Calculated properties

compound, symmetry, system, theory, atomic volume [Å³/atom], measured
GaAgZn₂Ba, I4mm, -, AM05, 21.9, -
Ba₂Sr₂AsBiO, Imm2, -, GGA-PBEsol, 31.7, -
Ge₄SF₆, R3, -, SevenNet-l3i5+D3(BJ) (machine-learned potential), 18.0, -
In5P3AsSb, Cm, +2.25% biaxial strain in the (001) plane, PET-MAD-S 1.6 (machine-learned potential), 28.6, -
Al₂Te₅, Cmc2₁, biaxially strained by +1% in the (001) plane, rVV10, 34.1, -
Al7P2As5, R3m, -, r²SCAN, 22.2, -
Mo₃C₂, R3̄c, -, vdW-DF3-opt2, 11.7, -
SnHfO₄, C2/c, biaxially strained by +1.5% in the (100) plane, GGA-PBEsol, 11.5, -
CBrN, Pmmn, P = 2 GPa, LDA, 16.5, -
AlScBi₂O₆, R3, -, HSE, 12.5, -
HfPtSi, F-43m, -1% uniaxial strain along [001], SCAN, 18.1, unstrained HfPtSi (Pnma): volume 15.91 Å³/atom (diffraction)
AuRb₂Br, Fm3̄m, -, PET-MAD-S 1.6 (machine-learned potential), 35.7, -
SrMgIn4Pd2, Immm, -, r²SCAN, 23.1, -
Pt₂Hf, I4/mmm, -, HSE, 17.2, -
MoTaCN, Pmn2₁, -, GGA-PBEsol, 10.3, -
In6P2AsSb3, P3m1, -, PET-OMat-S (machine-learned potential), 31.9, -